Computed values

According to LDA, ZrGeSi2O8 (P2/m) has a theoretical minimum direct band gap of 1.216 eV.
At the HSE06@PBE level, K4HgP2 (R-3m) shows a theoretical minimum direct band gap of 1.597 eV.
At the HSE level, YAl3Ga2N6 (P3m1) ((0001) plane strained biaxially by -1.2%) shows a theoretical minimum direct band gap of 2.051 eV.
At the GW (G0W0@PBE) level, CsPbCl2Br perovskite (P4/mmm) ((100) plane strained biaxially by +2.4%) shows a theoretical minimum direct band gap of 3.148 eV. In the lab, unstrained CsPbCl2Br (alloy, Pnma) shows a band gap of 2.88 eV.
According to GGA-PBEsol, ordered Mg0.5Zn0.5F2 (Cmmm) has a theoretical minimum direct band gap of 4.769 eV.
At the HSE level, Pb2Zn3S4Se (R3m) shows a theoretical minimum direct band gap of 1.579 eV.
According to HSE, C3Si (P-4m2) ((001) plane strained biaxially by +2%) has a theoretical minimum direct band gap of 2.714 eV.
At the PBE0@PBE level, Ca3In2As4 (Pnnm) shows a theoretical minimum direct band gap of 1.444 eV.
At the HSE level, TiSO5 (Pnma) (+4.5% shear strain between [100] and [001]) shows a theoretical minimum direct band gap of 3.610 eV.
At the GW (G0W0@PBE) level, ordered Mg0.5Cd0.5Te (P-4m2) shows a theoretical minimum direct band gap of 2.501 eV.
At the HSE06@PBE level, Rb2PtC2 (P-3m1) shows a theoretical minimum direct band gap of 1.852 eV.
At the RPBE level, Li7SbO6 (R3) (+3.6% shear strain between [1-100] and [11-20]) shows a theoretical minimum direct band gap of 2.947 eV.
According to HSE06@PBE, MgCdZnO3 (Cm) ((001) plane strained biaxially by +1%) has a theoretical minimum direct band gap of 2.303 eV.
At the HSEsol level, a 2D slab of GeSb2Te4 shows a theoretical minimum direct band gap of 0.695 eV.
At the B3LYP level, InAlAsBi (R3m) (in the InAlAsSb lattice) shows a theoretical minimum direct band gap of 0.360 eV.
At the HSE06@PBE level, ordered Ga0.5Al0.5Sb (R3m) shows a theoretical minimum direct band gap of 0.891 eV.